Computed values

- CdMgS4Zn2 (Cm): PBEsol volume 21 Å³ per atom
- LiCuBr2 (P-4m2), +1.5% biaxial strain in the (001) plane, other dimensions held: PBE+D3(BJ) lowest optical phonon at the zone centre (negative if imaginary) 71.63 cm⁻¹, mean electronic relative permittivity 3.996, long-wavelength refractive index (mean over directions) 1.999
- Ge3Mn8Tb (C2/c): PBE volume 14 Å³ per atom
- wurtzite ZnO (P63mc), +1.5% shear strain between [11-20] and [0001]: LDA lowest optical phonon at the zone centre (negative if imaginary) 94.44 cm⁻¹
- Ge2ZrHfO6 (Amm2), on the lattice of Ge2ZrTiO6: PBE calculated smallest direct gap 3.011 eV
- CNZr2 (P4/mmm): PBEsol density of states within about 0.2 eV of the Fermi level 0.251 states/eV per atom, mean Fermi velocity 8.020 10⁵ m/s
- AlInN2 (R-3m): PBE (remark: without LO-TO splitting) highest zone-center phonon frequency 589 cm⁻¹
- Cs6CuZnCl10 (I-42m): PBEsol largest spin moment on one atom 0.502 μB
- ordered Sc0.5Al0.5N (P4/mmm), (100) biaxial strain, ε = +3%: PET-MAD-S 1.6+D3(BJ) (machine-learned potential) energy relative to the unstrained cell 28.58 meV/atom, mean in-plane stress, positive in tension 14.75 GPa
- simple cubic As: SevenNet-l3i5 (machine-learned potential) volume 20 Å³ per atom [expt.: As (R-3m): volume 21.52 Å³/atom (299 K, diffraction)]
- Ru2P (Pnma): r2SCAN density of states within about 0.4 eV of the Fermi level 0.838 states/eV per atom
- AlBa2Se6V (P4/mmm): PBE density of states within about 0.2 eV of the Fermi level 0.745 states/eV per atom, spin polarisation near the Fermi level 49.48 %
- Al2PSb (R3m), at 8 GPa: r2SCAN lowest optical phonon at the zone centre (negative if imaginary) 66.35 cm⁻¹
- Co4Hf3Ni2Si6 (Fmmm): PW91 density of states within about 0.4 eV of the Fermi level 0.573 states/eV per atom
- alpha-CsFO2S, (001) biaxial strain, ε = -1%: PET-OMat-S (machine-learned potential) energy relative to the unstrained cell 0.403 meV/atom, mean in-plane stress, positive in tension -0.260 GPa
- TiBr3, sheet, +1.5% uniaxial strain along a shortest lattice vector, other dimensions held: PET-OMat-S (machine-learned potential) energy relative to the unstrained cell -0.351 meV/atom, uniaxial stress, positive in tension 0.148 N/m
- LaLuNb2O8 (C2): PBE volume 13 Å³ per atom
- Pd2Si (Pnma): SevenNet-0 (machine-learned potential) (remark: without LO-TO splitting) highest zone-center phonon frequency 343 cm⁻¹
- Al2Te3, sheet: r2SCAN (remark: doubtful: so small a gap may close between the k-points) calculated band gap 0.0 eV
- chalcopyrite MgSiP2 (I-42d), +3% biaxial strain in the (001) plane, other dimensions held: mBJ mean electron effective mass 0.40 electron masses
- ordered Hf0.75Ti0.25B (Cmmm): PBEsol density of states within about 0.2 eV of the Fermi level 0.537 states/eV per atom
- AsGaTi6 (P-6m2), (0001) biaxial strain, ε = +2%: LDA density of states within about 0.2 eV of the Fermi level 0.937 states/eV per atom
- ordered Sn0.25Ge0.75 (P-4m2): PBEsol lattice constant a 4.167 Å, lattice constant c 5.918 Å, density 5.440 g/cm³, mean distance to the nearest neighbour 2.526 Å
- Mo3InSe3 (P63/m), -3% biaxial strain in the (0001) plane: PET-OMat-S (machine-learned potential) volume 22 Å³ per atom